Computed values

According to r2SCAN, harmonic, orthorhombic Ho₃Fe₄Ge₄ (Immm) has a r2SCAN frequency of the lowest optical mode at Γ (negative values denote imaginary frequencies) of 20 cm⁻¹, an ω_max(Γ) (r2SCAN, no LO-TO splitting) of 276 cm⁻¹, a r2SCAN minimum phonon frequency ω_min over cell-doubling modes (< 0 if imaginary) of -40 cm⁻¹, a wavenumber of the largest imaginary mode at the r²SCAN level (written as negative, 0 if absent) of -40 cm⁻¹ and a max. phonon freq. (r2SCAN) of 292 cm⁻¹.
At the r2SCAN, harmonic level, orthorhombic Sc₃AlC₄ (Immm) shows a r2SCAN frequency of the lowest optical mode at Γ (negative values denote imaginary frequencies) of 237 cm⁻¹, an ω_max(Γ) (r2SCAN, no LO-TO splitting) of 1091 cm⁻¹, a r2SCAN minimum phonon frequency ω_min over cell-doubling modes (< 0 if imaginary) of 136 cm⁻¹, a wavenumber of the largest imaginary mode at the r²SCAN level (written as negative, 0 if absent) of 0 cm⁻¹, a max. phonon freq. (r2SCAN) of 1091 cm⁻¹ and a phonon DOS centroid (r2SCAN) of 419 cm⁻¹.
According to r2SCAN, harmonic, monoclinic AgBTeS (Cc) has a r2SCAN frequency of the lowest optical mode at Γ (negative values denote imaginary frequencies) of 38 cm⁻¹, an ω_max(Γ) (r2SCAN, no LO-TO splitting) of 637 cm⁻¹, a r2SCAN minimum phonon frequency ω_min over cell-doubling modes (< 0 if imaginary) of -4 cm⁻¹ and a max. phonon freq. (r2SCAN) of 658 cm⁻¹.
According to r2SCAN, harmonic, hexagonal Y₆AlSi₂ (P-62m) has a r2SCAN frequency of the lowest optical mode at Γ (negative values denote imaginary frequencies) of 85 cm⁻¹, an ω_max(Γ) (r2SCAN, no LO-TO splitting) of 294 cm⁻¹, a r2SCAN minimum phonon frequency ω_min over cell-doubling modes (< 0 if imaginary) of 61 cm⁻¹, a wavenumber of the largest imaginary mode at the r²SCAN level (written as negative, 0 if absent) of 0 cm⁻¹, a max. phonon freq. (r2SCAN) of 304 cm⁻¹ and a phonon DOS centroid (r2SCAN) of 154 cm⁻¹.
At the r2SCAN, harmonic level, orthorhombic K₃Au₇ (Cmmm) shows a r2SCAN frequency of the lowest optical mode at Γ (negative values denote imaginary frequencies) of 34 cm⁻¹, an ω_max(Γ) (r2SCAN, no LO-TO splitting) of 199 cm⁻¹, a r2SCAN minimum phonon frequency ω_min over cell-doubling modes (< 0 if imaginary) of 8 cm⁻¹, a wavenumber of the largest imaginary mode at the r²SCAN level (written as negative, 0 if absent) of 0 cm⁻¹, a max. phonon freq. (r2SCAN) of 213 cm⁻¹ and a phonon DOS centroid (r2SCAN) of 88 cm⁻¹.
At the harmonic phonons (r2SCAN, with PBEsol+U's Born charges) level, rhombohedral LiRuF₆ (R-3) shows a r2SCAN frequency of the lowest optical mode at Γ (negative values denote imaginary frequencies) of 103 cm⁻¹, an ω_max(Γ) (r2SCAN, no LO-TO splitting) of 663 cm⁻¹, a r2SCAN minimum phonon frequency ω_min over cell-doubling modes (< 0 if imaginary) of 66 cm⁻¹, a wavenumber of the largest imaginary mode at the r²SCAN level (written as negative, 0 if absent) of 0 cm⁻¹, a max. phonon freq. (r2SCAN) of 724 cm⁻¹ and a phonon DOS centroid (r2SCAN) of 317 cm⁻¹.
At the r2SCAN+rVV10, harmonic level, chalcopyrite AgAlTe₂ shows a r2SCAN frequency of the lowest optical mode at Γ (negative values denote imaginary frequencies) of 29 cm⁻¹, an ω_max(Γ) (r2SCAN, no LO-TO splitting) of 318 cm⁻¹, a r2SCAN minimum phonon frequency ω_min over cell-doubling modes (< 0 if imaginary) of 27 cm⁻¹, a wavenumber of the largest imaginary mode at the r²SCAN level (written as negative, 0 if absent) of 0 cm⁻¹, a max. phonon freq. (r2SCAN) of 335 cm⁻¹ and a phonon DOS centroid (r2SCAN) of 145 cm⁻¹.
According to r2SCAN+rVV10, harmonic, chalcopyrite MgSiAs₂ (element: Mg) has a r2SCAN frequency of the lowest optical mode at Γ (negative values denote imaginary frequencies) of 83 cm⁻¹, an ω_max(Γ) (r2SCAN, no LO-TO splitting) of 396 cm⁻¹, a r2SCAN minimum phonon frequency ω_min over cell-doubling modes (< 0 if imaginary) of 60 cm⁻¹, a wavenumber of the largest imaginary mode at the r²SCAN level (written as negative, 0 if absent) of 0 cm⁻¹, a max. phonon freq. (r2SCAN) of 429 cm⁻¹ and a phonon DOS centroid (r2SCAN) of 230 cm⁻¹.
According to r2SCAN, harmonic, trigonal CaGe₄O₉ (P321) has a r2SCAN frequency of the lowest optical mode at Γ (negative values denote imaginary frequencies) of -20 cm⁻¹, an ω_max(Γ) (r2SCAN, no LO-TO splitting) of 932 cm⁻¹, a r2SCAN minimum phonon frequency ω_min over cell-doubling modes (< 0 if imaginary) of -33 cm⁻¹, a wavenumber of the largest imaginary mode at the r²SCAN level (written as negative, 0 if absent) of -33 cm⁻¹ and a max. phonon freq. (r2SCAN) of 933 cm⁻¹.
According to r2SCAN, harmonic, δ-Pd₂Al₃ (P-3m1) has a r2SCAN frequency of the lowest optical mode at Γ (negative values denote imaginary frequencies) of 148 cm⁻¹, an ω_max(Γ) (r2SCAN, no LO-TO splitting) of 342 cm⁻¹, a r2SCAN minimum phonon frequency ω_min over cell-doubling modes (< 0 if imaginary) of 77 cm⁻¹, a wavenumber of the largest imaginary mode at the r²SCAN level (written as negative, 0 if absent) of 0 cm⁻¹, a max. phonon freq. (r2SCAN) of 370 cm⁻¹ and a phonon DOS centroid (r2SCAN) of 212 cm⁻¹.
According to r2SCAN, harmonic, tetragonal Y₅GaS₄ (I4/m) (element: Y) has a r2SCAN frequency of the lowest optical mode at Γ (negative values denote imaginary frequencies) of 106 cm⁻¹, an ω_max(Γ) (r2SCAN, no LO-TO splitting) of 267 cm⁻¹, a r2SCAN minimum phonon frequency ω_min over cell-doubling modes (< 0 if imaginary) of 66 cm⁻¹, a wavenumber of the largest imaginary mode at the r²SCAN level (written as negative, 0 if absent) of 0 cm⁻¹, a max. phonon freq. (r2SCAN) of 278 cm⁻¹ and a phonon DOS centroid (r2SCAN) of 186 cm⁻¹.
According to r2SCAN, harmonic, orthorhombic Rb₂PdCl₃F (Amm2) has a r2SCAN frequency of the lowest optical mode at Γ (negative values denote imaginary frequencies) of 68 cm⁻¹, an ω_max(Γ) (r2SCAN, no LO-TO splitting) of 432 cm⁻¹, a r2SCAN minimum phonon frequency ω_min over cell-doubling modes (< 0 if imaginary) of 18 cm⁻¹, a wavenumber of the largest imaginary mode at the r²SCAN level (written as negative, 0 if absent) of 0 cm⁻¹, a max. phonon freq. (r2SCAN) of 452 cm⁻¹ and a phonon DOS centroid (r2SCAN) of 152 cm⁻¹.
At the r2SCAN, harmonic level, trigonal Sc₂TaC₂ (P-3m1) shows a r2SCAN frequency of the lowest optical mode at Γ (negative values denote imaginary frequencies) of 174 cm⁻¹, an ω_max(Γ) (r2SCAN, no LO-TO splitting) of 661 cm⁻¹, a r2SCAN minimum phonon frequency ω_min over cell-doubling modes (< 0 if imaginary) of 36 cm⁻¹, a wavenumber of the largest imaginary mode at the r²SCAN level (written as negative, 0 if absent) of 0 cm⁻¹, a max. phonon freq. (r2SCAN) of 679 cm⁻¹ and a phonon DOS centroid (r2SCAN) of 360 cm⁻¹.
At the r2SCAN, harmonic level, monoclinic Zn₂Ge₃O₈ (C2/m) shows a r2SCAN frequency of the lowest optical mode at Γ (negative values denote imaginary frequencies) of 130 cm⁻¹, an ω_max(Γ) (r2SCAN, no LO-TO splitting) of 743 cm⁻¹, a r2SCAN minimum phonon frequency ω_min over cell-doubling modes (< 0 if imaginary) of 46 cm⁻¹, a wavenumber of the largest imaginary mode at the r²SCAN level (written as negative, 0 if absent) of 0 cm⁻¹, a max. phonon freq. (r2SCAN) of 765 cm⁻¹ and a phonon DOS centroid (r2SCAN) of 407 cm⁻¹.
According to r2SCAN, harmonic, orthorhombic Co₃Be₂B (Cmcm) has a r2SCAN frequency of the lowest optical mode at Γ (negative values denote imaginary frequencies) of 89 cm⁻¹, an ω_max(Γ) (r2SCAN, no LO-TO splitting) of 958 cm⁻¹, a r2SCAN minimum phonon frequency ω_min over cell-doubling modes (< 0 if imaginary) of 51 cm⁻¹, a wavenumber of the largest imaginary mode at the r²SCAN level (written as negative, 0 if absent) of 0 cm⁻¹, a max. phonon freq. (r2SCAN) of 965 cm⁻¹ and a phonon DOS centroid (r2SCAN) of 370 cm⁻¹.
At the r2SCAN, harmonic level, tetragonal Zn₂GeSiP₄ (I-4) shows a r2SCAN frequency of the lowest optical mode at Γ (negative values denote imaginary frequencies) of 106 cm⁻¹, an ω_max(Γ) (r2SCAN, no LO-TO splitting) of 472 cm⁻¹, a r2SCAN minimum phonon frequency ω_min over cell-doubling modes (< 0 if imaginary) of 83 cm⁻¹, a wavenumber of the largest imaginary mode at the r²SCAN level (written as negative, 0 if absent) of 0 cm⁻¹, a max. phonon freq. (r2SCAN) of 487 cm⁻¹ and a phonon DOS centroid (r2SCAN) of 267 cm⁻¹.
According to r2SCAN, harmonic, CsCl-type PdAl (element: Pd) has a r2SCAN frequency of the lowest optical mode at Γ (negative values denote imaginary frequencies) of 237 cm⁻¹, an ω_max(Γ) (r2SCAN, no LO-TO splitting) of 237 cm⁻¹, a r2SCAN minimum phonon frequency ω_min over cell-doubling modes (< 0 if imaginary) of 94 cm⁻¹, a wavenumber of the largest imaginary mode at the r²SCAN level (written as negative, 0 if absent) of 0 cm⁻¹, a max. phonon freq. (r2SCAN) of 332 cm⁻¹ and a phonon DOS centroid (r2SCAN) of 182 cm⁻¹.
At the r2SCAN, harmonic level, rhombohedral HfNb₃C₄ (R-3m) shows a r2SCAN frequency of the lowest optical mode at Γ (negative values denote imaginary frequencies) of 115 cm⁻¹, an ω_max(Γ) (r2SCAN, no LO-TO splitting) of 683 cm⁻¹, a r2SCAN minimum phonon frequency ω_min over cell-doubling modes (< 0 if imaginary) of 70 cm⁻¹, a wavenumber of the largest imaginary mode at the r²SCAN level (written as negative, 0 if absent) of 0 cm⁻¹, a max. phonon freq. (r2SCAN) of 683 cm⁻¹ and a phonon DOS centroid (r2SCAN) of 374 cm⁻¹.
According to harmonic phonons (r2SCAN, with PBEsol+U's Born charges), orthorhombic MnGe₂Se₄ (Pnma) has a r2SCAN frequency of the lowest optical mode at Γ (negative values denote imaginary frequencies) of 29 cm⁻¹, an ω_max(Γ) (r2SCAN, no LO-TO splitting) of 286 cm⁻¹, a r2SCAN minimum phonon frequency ω_min over cell-doubling modes (< 0 if imaginary) of 19 cm⁻¹, a wavenumber of the largest imaginary mode at the r²SCAN level (written as negative, 0 if absent) of 0 cm⁻¹, a max. phonon freq. (r2SCAN) of 296 cm⁻¹ and a phonon DOS centroid (r2SCAN) of 136 cm⁻¹.
At the harmonic phonons (r2SCAN, with PBEsol+U's Born charges) level, rhombohedral Ag₄Mn₃O₈ (R32) shows a r2SCAN frequency of the lowest optical mode at Γ (negative values denote imaginary frequencies) of -16 cm⁻¹, an ω_max(Γ) (r2SCAN, no LO-TO splitting) of 641 cm⁻¹, a r2SCAN minimum phonon frequency ω_min over cell-doubling modes (< 0 if imaginary) of -15 cm⁻¹, a wavenumber of the largest imaginary mode at the r²SCAN level (written as negative, 0 if absent) of -16 cm⁻¹ and a max. phonon freq. (r2SCAN) of 659 cm⁻¹.
At the r2SCAN, harmonic level, orthorhombic KLi₂P (Pmmn) shows a r2SCAN frequency of the lowest optical mode at Γ (negative values denote imaginary frequencies) of 78 cm⁻¹, an ω_max(Γ) (r2SCAN, no LO-TO splitting) of 475 cm⁻¹, a r2SCAN minimum phonon frequency ω_min over cell-doubling modes (< 0 if imaginary) of 58 cm⁻¹, a wavenumber of the largest imaginary mode at the r²SCAN level (written as negative, 0 if absent) of 0 cm⁻¹, a max. phonon freq. (r2SCAN) of 498 cm⁻¹ and a phonon DOS centroid (r2SCAN) of 247 cm⁻¹.
According to r2SCAN, harmonic, monoclinic SrNb₂O₆ has a r2SCAN frequency of the lowest optical mode at Γ (negative values denote imaginary frequencies) of 81 cm⁻¹, an ω_max(Γ) (r2SCAN, no LO-TO splitting) of 889 cm⁻¹, a r2SCAN minimum phonon frequency ω_min over cell-doubling modes (< 0 if imaginary) of 50 cm⁻¹, a wavenumber of the largest imaginary mode at the r²SCAN level (written as negative, 0 if absent) of 0 cm⁻¹, a max. phonon freq. (r2SCAN) of 889 cm⁻¹ and a phonon DOS centroid (r2SCAN) of 358 cm⁻¹.
At the r2SCAN+rVV10, harmonic level, KLaNb2O7 (Amm2) shows a r2SCAN frequency of the lowest optical mode at Γ (negative values denote imaginary frequencies) of 58 cm⁻¹, an ω_max(Γ) (r2SCAN, no LO-TO splitting) of 943 cm⁻¹, a r2SCAN minimum phonon frequency ω_min over cell-doubling modes (< 0 if imaginary) of -122 cm⁻¹, a wavenumber of the largest imaginary mode at the r²SCAN level (written as negative, 0 if absent) of -122 cm⁻¹ and a max. phonon freq. (r2SCAN) of 961 cm⁻¹. Measurements on KLaNb2O7 (C222) find a highest zone-centre phonon of 930 cm⁻¹ (powder, Raman).
According to r2SCAN, harmonic, PdGe2 (Pnnm) has a r2SCAN frequency of the lowest optical mode at Γ (negative values denote imaginary frequencies) of 60 cm⁻¹, an ω_max(Γ) (r2SCAN, no LO-TO splitting) of 240 cm⁻¹, a r2SCAN minimum phonon frequency ω_min over cell-doubling modes (< 0 if imaginary) of 41 cm⁻¹, a wavenumber of the largest imaginary mode at the r²SCAN level (written as negative, 0 if absent) of 0 cm⁻¹, a max. phonon freq. (r2SCAN) of 240 cm⁻¹ and a phonon DOS centroid (r2SCAN) of 148 cm⁻¹.
According to r2SCAN, harmonic, cubic Ba₆ThO₈ (Fm-3m) has a r2SCAN frequency of the lowest optical mode at Γ (negative values denote imaginary frequencies) of 25 cm⁻¹, an ω_max(Γ) (r2SCAN, no LO-TO splitting) of 530 cm⁻¹, a r2SCAN minimum phonon frequency ω_min over cell-doubling modes (< 0 if imaginary) of 33 cm⁻¹, a wavenumber of the largest imaginary mode at the r²SCAN level (written as negative, 0 if absent) of 0 cm⁻¹, a max. phonon freq. (r2SCAN) of 530 cm⁻¹ and a phonon DOS centroid (r2SCAN) of 189 cm⁻¹.
At the r2SCAN, harmonic level, Ga2TiO5 (Cmcm) shows a r2SCAN frequency of the lowest optical mode at Γ (negative values denote imaginary frequencies) of 85 cm⁻¹, an ω_max(Γ) (r2SCAN, no LO-TO splitting) of 841 cm⁻¹, a r2SCAN minimum phonon frequency ω_min over cell-doubling modes (< 0 if imaginary) of -24 cm⁻¹, a wavenumber of the largest imaginary mode at the r²SCAN level (written as negative, 0 if absent) of -39 cm⁻¹ and a max. phonon freq. (r2SCAN) of 871 cm⁻¹.
According to r2SCAN, harmonic, tetragonal Cu₂AlBS₄ (I-4) has a r2SCAN frequency of the lowest optical mode at Γ (negative values denote imaginary frequencies) of 91 cm⁻¹, an ω_max(Γ) (r2SCAN, no LO-TO splitting) of 604 cm⁻¹, a r2SCAN minimum phonon frequency ω_min over cell-doubling modes (< 0 if imaginary) of 80 cm⁻¹, a wavenumber of the largest imaginary mode at the r²SCAN level (written as negative, 0 if absent) of 0 cm⁻¹, a max. phonon freq. (r2SCAN) of 634 cm⁻¹ and a phonon DOS centroid (r2SCAN) of 296 cm⁻¹.
According to r2SCAN, harmonic, orthorhombic MgGa₂SnN₄ (Pmn2₁) has a r2SCAN frequency of the lowest optical mode at Γ (negative values denote imaginary frequencies) of 123 cm⁻¹, an ω_max(Γ) (r2SCAN, no LO-TO splitting) of 692 cm⁻¹, a r2SCAN minimum phonon frequency ω_min over cell-doubling modes (< 0 if imaginary) of 81 cm⁻¹, a wavenumber of the largest imaginary mode at the r²SCAN level (written as negative, 0 if absent) of 0 cm⁻¹, a max. phonon freq. (r2SCAN) of 731 cm⁻¹ and a phonon DOS centroid (r2SCAN) of 405 cm⁻¹.
At the r2SCAN+rVV10, harmonic level, monoclinic PbCu₂CdTe₃S (Cm) shows a r2SCAN frequency of the lowest optical mode at Γ (negative values denote imaginary frequencies) of 43 cm⁻¹, an ω_max(Γ) (r2SCAN, no LO-TO splitting) of 275 cm⁻¹, a r2SCAN minimum phonon frequency ω_min over cell-doubling modes (< 0 if imaginary) of 24 cm⁻¹, a wavenumber of the largest imaginary mode at the r²SCAN level (written as negative, 0 if absent) of 0 cm⁻¹, a max. phonon freq. (r2SCAN) of 283 cm⁻¹ and a phonon DOS centroid (r2SCAN) of 123 cm⁻¹.
According to r2SCAN, harmonic, LaAgTl2 (I4/mmm) has a r2SCAN frequency of the lowest optical mode at Γ (negative values denote imaginary frequencies) of 30 cm⁻¹, an ω_max(Γ) (r2SCAN, no LO-TO splitting) of 123 cm⁻¹, a r2SCAN minimum phonon frequency ω_min over cell-doubling modes (< 0 if imaginary) of -14 cm⁻¹, a wavenumber of the largest imaginary mode at the r²SCAN level (written as negative, 0 if absent) of -14 cm⁻¹ and a max. phonon freq. (r2SCAN) of 126 cm⁻¹.
According to r2SCAN+rVV10, harmonic, trigonal LaAl₃Br₁₂ (P3₁21) has a r2SCAN frequency of the lowest optical mode at Γ (negative values denote imaginary frequencies) of -4 cm⁻¹, an ω_max(Γ) (r2SCAN, no LO-TO splitting) of 472 cm⁻¹ and a max. phonon freq. (r2SCAN) of 475 cm⁻¹.
According to harmonic phonons (r2SCAN, with PBEsol+U's Born charges), orthorhombic La₃FeO₆ (Cmc2₁) (element: O) has a r2SCAN frequency of the lowest optical mode at Γ (negative values denote imaginary frequencies) of 67 cm⁻¹, an ω_max(Γ) (r2SCAN, no LO-TO splitting) of 634 cm⁻¹, a r2SCAN minimum phonon frequency ω_min over cell-doubling modes (< 0 if imaginary) of 49 cm⁻¹, a wavenumber of the largest imaginary mode at the r²SCAN level (written as negative, 0 if absent) of 0 cm⁻¹, a max. phonon freq. (r2SCAN) of 638 cm⁻¹ and a phonon DOS centroid (r2SCAN) of 284 cm⁻¹.